compound & space group & case & expt. & functional & ΔHf [eV atom⁻¹] \\
\hline
Ti₃Mn₄Li₉O₁₆ & P-1, triclinic & - & - & r2SCAN meta-GGA & -2.5 \\
FeZr2S4 & Cm & - & - & r2SCAN meta-GGA & -1.5 \\
MoOCl₃ & P2₁/c, monoclinic & - & MoOCl3 (phase not stated): formation enthalpy = -623.08 kJ/mol, or -1.2916 eV/atom & r2SCAN+rVV10 & -1.4 \\
Al₂Co₃Fe & P-3m1, trigonal & - & - & r2SCAN meta-GGA & -0.4 \\
RhLi₂As & P4/nmm, tetragonal & - & - & r2SCAN meta-GGA & -0.6 \\
InNiMg₇Ce & Immm, orthorhombic & - & - & r2SCAN meta-GGA & -0.1 \\
RhAlSr₂O₆ & Fm-3m, cubic & - & - & r2SCAN meta-GGA & -2.4 \\
Lu₂HO₂F & P4₂mc, tetragonal & - & - & r2SCAN+rVV10 & -3.3 \\
WTa₃Se₄S₄ & R3m, rhombohedral & - & - & r2SCAN+rVV10 & -1.0 \\
KSb & P3121 & - & KSb (P21/c): formation enthalpy = -83 kJ/mol, or -0.43 eV/atom (298 K, thermochemical tables) & HSEsol & -0.4 \\
CrVF5 & C2/c & - & - & r2SCAN+rVV10 & -3.0 \\
AuCuK₂Cl₆ & P2₁/c, monoclinic & - & - & HSEsol & -1.2 \\
CrB₂O₄ & P2₁/c, monoclinic & - & - & r2SCAN+U & -2.4 \\
BiRb₂CsF₆ & P2₁, monoclinic & - & - & r2SCAN meta-GGA & -2.8 \\
ZrFe₄N₅ & I-4, tetragonal & no spin & - & r2SCAN meta-GGA & -0.3 \\
Cr2Pd4Ge & I4/mmm & - & - & DFT (PBE) & -0.2 \\
Al₄Nb₄Zr₂C₉ & R-3m, rhombohedral & no spin & - & r2SCAN meta-GGA & -0.5 \\
NiPdF6 & R-3 & - & - & r2SCAN meta-GGA & -1.8 \\
Ru₆ZrLuB & F-43m, cubic & - & - & r2SCAN meta-GGA & -0.3 \\
KPF₆ & F-43m, cubic & - & KPF6 (phase not stated): formation enthalpy = -2350.6 kJ/mol & PBE0 & -2.9 \\
RbCr(C₂O₄)₂·2H₂O & C2/m, monoclinic & - & - & r2SCAN meta-GGA & -1.4 \\
CuRh₉ & R-3m, rhombohedral & - & - & r2SCAN meta-GGA & 0.0 \\
MnCoK₂S₄ & Fddd, orthorhombic & - & - & r2SCAN meta-GGA & -1.0 \\
huebnerite WMnO₄ & - & - & formation enthalpy = -312.5 kcal/mol (298 K, combustion calorimetry) & DFT (PBE) & -2.0 \\
PSF₃ & R3m, rhombohedral & - & - & r2SCAN+D4 & -2.1 \\
Al₂Eu₃P₄ & C2/c, monoclinic & - & - & r2SCAN+rVV10 & -1.2 \\
MnS & P-3m1, trigonal & - & MnS (Fm-3m): formation enthalpy = -204.2 kJ/mol (298 K) & r2SCAN+rVV10 & -1.1 \\
Ba3Ge2N2 & P21/m & - & - & DFT (PBE) & -0.6 \\
Sb2C6AsF9 & Pm & - & - & r2SCAN+rVV10 & -1.6 \\
Bi₁₁Zn₆Mg₉Pm & P1, triclinic & - & - & r2SCAN meta-GGA & -0.2 \\
CuAgS & Cmcm, orthorhombic & - & - & DFT (PBE) & -0.1 \\
Au₂Pt₃Ca₅ & P4/mmm, tetragonal & - & - & r2SCAN meta-GGA & -0.9 \\